{"compound": "tetragonal SnPbSeTe", "space_group": "#99", "system": "under uniaxial strain of +1.5% in the [001] direction", "method": "PET-MAD-S 1.6 (machine-learned potential)", "average volume per atom [Å^3/atom]": 32.0}
{"compound": "monoclinic Sn2Cd2SiO8", "space_group": "#12", "system": "10 GPa", "method": "r2SCAN meta-GGA", "remark": "doubtful: the cells may differ in a second way, such as a distortion that only some of them made, so their differences needn't come from the stated change", "harmonic average of the effective mass of holes over crystal directions [m0]": 2.471}
{"compound": "anti-NiAs-type niobium nitride", "observed": "volume = 10.55 Å³/atom (diffraction)", "method": "PET-OMAD-S (machine-learned potential)", "average volume per atom [Å^3/atom]": 10.5}
{"compound": "orthorhombic PbSrSi", "space_group": "#62", "method": "MACE-MPA-0 (machine-learned potential)", "remark": "without LO-TO splitting", "top zone-centre optical mode [1/cm]": 191}
{"compound": "Y3RuPb3Ge2", "space_group": "P-62m", "method": "HSE06 hybrid DFT", "theoretical electronic band gap [eV]": 0.00}
{"compound": "tetragonal Ti3Ta5", "space_group": "#123", "method": "r²SCAN-L", "DOS within ~0.2 eV of EF [states/eV per atom]": 1.902}
{"compound": "rhombohedral Hg3Mg2S2Te3", "space_group": "#160", "method": "MACE-MPA-0 (machine-learned potential)", "isotropic shear modulus μ (Hill approximation) [GPa]": 13.35, "E_VRH [GPa]": 35.83, "single-crystal elastic constant C11 [GPa]": 60.63, "single-crystal elastic constant C12 [GPa]": 29.19, "single-crystal elastic constant C13 [GPa]": 23.79, "single-crystal elastic constant C33 [GPa]": 65.72}
{"compound": "triclinic YBrClI", "space_group": "#2", "system": "under uniaxial strain of +1% in the [010] direction", "method": "r²SCAN+D3(BJ)", "average volume per atom [Å^3/atom]": 30.5}
{"compound": "cubic AlNiTi6", "space_group": "#200", "system": "biaxially strained by +0.5% in the (001) plane", "method": "optPBE-vdW", "average volume per atom [Å^3/atom]": 16.0}
{"compound": "monoclinic Mn5B2", "space_group": "#15", "method": "DFT (PBEsol)", "DOS within ~0.4 eV of EF [states/eV per atom]": 1.090, "spin polarization ratio near the Fermi energy [%]": 8.20, "largest on-site spin moment [μB]": 1.040}
{"compound": "Sr4HgPb2", "space_group": "R-3m", "method": "SevenNet-l3i5 (machine-learned potential)", "bulk modulus K [GPa]": 26}
{"compound": "orthorhombic ZnGeP2 (zinc germanium phosphide)", "space_group": "#25", "method": "sX-LDA", "median optical transition energy [eV]": 4.598}
{"compound": "MoPt", "space_group": "Pmma", "system": "+3% biaxial strain in the (001) plane, other dimensions held", "method": "mBEEF", "DOS within ~0.2 eV of EF [states/eV per atom]": 0.721, "mean Fermi velocity ⟨vF⟩ [10⁵ m/s]": 3.667, "strain energy [meV/atom]": 56.24, "mean in-plane normal stress in the tension-positive convention [GPa]": 19.20}
{"compound": "tetragonal Cu5NiPt4", "space_group": "#123", "system": "in the Pt4AuCu5 lattice", "method": "PBEsol+DMFT", "largest persistent d-electron local moment in the paramagnet [μB]": 0.503, "maximum instantaneous local moment of a d shell [μB]": 1.012, "quasiparticle mass enhancement": 1.225}
{"compound": "monoclinic CuRhF6", "space_group": "#12", "system": "ordered, space group C2/m, 100% unlike pairs", "method": "r2SCAN meta-GGA", "largest on-site spin moment [μB]": 0.829}
{"compound": "L12 FePt3", "space_group": "Pm-3m", "system": "+1.6% uniaxial strain along [111]", "observed": "unstrained FePt3 (Pm-3m): ordered moment = 3.3 μB (for Fe)", "method": "mBEEF", "remark": "not the ground state", "DOS within ~0.2 eV of EF [states/eV per atom]": 0.837, "mean Fermi velocity ⟨vF⟩ [10⁵ m/s]": 4.091, "spin polarization ratio near the Fermi energy [%]": -21.34, "largest on-site spin moment [μB]": 3.500, "strain energy [meV/atom]": 3.287, "uniaxial tensile stress (negative in compression) [GPa]": 4.705}
{"compound": "orthorhombic Ta2NaKO6", "space_group": "#38", "system": "under biaxial strain of +4.5% in the (001) plane, other dimensions fixed", "method": "DFT (PBEsol)", "minimum optical phonon frequency ω_min at the Γ point (imaginary modes negative) [1/cm]": -246.8, "mean electronic dielectric constant ε∞": 5.271, "polarization-averaged long-wavelength refractive index": 2.296}
{"compound": "tetragonal NiAg8", "space_group": "#139", "system": "biaxially strained by +3% in the (001) plane", "method": "HSE06 hybrid DFT", "theoretical electronic band gap [eV]": 0.00}
{"compound": "MnNi14Sn", "space_group": "P4/mmm", "method": "PBEsol+DMFT", "largest persistent d-electron local moment in the paramagnet [μB]": 3.663, "maximum instantaneous local moment of a d shell [μB]": 3.807}
{"compound": "orthorhombic SnGa5Ru6", "space_group": "#65", "method": "PET-OMat-S (machine-learned potential)", "bulk modulus K [GPa]": 191}
{"compound": "open-framework silicon (Si24)", "system": "applied [010]–[100] shear of +3.38%", "observed": "unstrained Si (Si24, Cmcm): band gap = 1.35 eV (quasi-direct)", "method": "HSE06 hybrid DFT", "theoretical electronic band gap [eV]": 1.03}
{"compound": "V5Ru4Co", "space_group": "P4/mmm", "method": "DFT (PBEsol)", "formation enthalpy [eV atom⁻¹]": -0.20}
{"compound": "Ti2Rh4Ni2B", "space_group": "I4/mmm", "method": "MACE-MPA-0 (machine-learned potential)", "isotropic shear modulus μ (Hill approximation) [GPa]": 90.56, "E_VRH [GPa]": 240.1, "single-crystal elastic constant C11 [GPa]": 387.4, "single-crystal elastic constant C12 [GPa]": 151.9, "single-crystal elastic constant C13 [GPa]": 163.8, "single-crystal elastic constant C33 [GPa]": 334.5}
{"compound": "orthorhombic Si5Ge4Sn", "space_group": "#44", "system": "under uniaxial strain of +1.2% in the [001] direction", "method": "DFT (PBEsol)", "average volume per atom [Å^3/atom]": 22.5}
{"compound": "phi-In2Ag", "system": "under uniaxial strain of +1.5% in the [110] direction, other dimensions fixed", "method": "DFT (PBEsol)", "DOS within ~0.2 eV of EF [states/eV per atom]": 0.399, "strain energy [meV/atom]": 1.158, "uniaxial tensile stress (negative in compression) [GPa]": 1.083}
{"compound": "tetragonal GaAlAu10Ca2", "space_group": "#115", "method": "r2SCAN meta-GGA", "DOS within ~0.4 eV of EF [states/eV per atom]": 0.322}
{"compound": "orthorhombic SnAg2Rb2Se4", "space_group": "#21", "method": "PBE0", "theoretical min. direct gap [eV]": 2.445, "median optical transition energy [eV]": 7.029}
{"compound": "Np2Te5", "space_group": "P42/nmc", "method": "DFT (PBEsol)", "unit-cell parameter a [angstrom]": 5.933, "c lattice constant [angstrom]": 10.97, "D_calc [g cm⁻³]": 9.563, "avg. NN distance rNN [angstrom]": 2.993, "shortest bond length from Te to its first coordination sphere [angstrom]": 2.897, "first-shell Te bond distance (max.) [angstrom]": 3.353}
{"compound": "Zr4Co3NiSi4", "space_group": "Pm", "system": "+0.75% shear strain between [010] and [001]", "method": "OFR2", "DOS within ~0.4 eV of EF [states/eV per atom]": 0.686}
{"compound": "monoclinic LuYH2O2S2", "space_group": "#6", "system": "biaxially strained by +1.2% in the (001) plane", "method": "DFT (PBEsol)", "harmonic average of the effective mass of holes over crystal directions [m0]": 1.008, "median optical transition energy [eV]": 6.431, "strain energy [meV/atom]": 1.649, "mean in-plane normal stress in the tension-positive convention [GPa]": 1.661}
{"compound": "monoclinic PtTi2ZrSi4", "space_group": "#6", "system": "biaxially strained by +1.6% in the (001) plane", "method": "r2SCAN meta-GGA", "unit-cell parameter a [angstrom]": 4.984, "b [angstrom]": 3.752, "c lattice constant [angstrom]": 6.941, "D_calc [g cm⁻³]": 6.325, "avg. NN distance rNN [angstrom]": 2.488, "shortest bond length from Ti to its first coordination sphere [angstrom]": 2.551}
{"compound": "trigonal Pt4Se7Te", "space_group": "#156", "method": "N12", "theoretical electronic band gap [eV]": 0.00}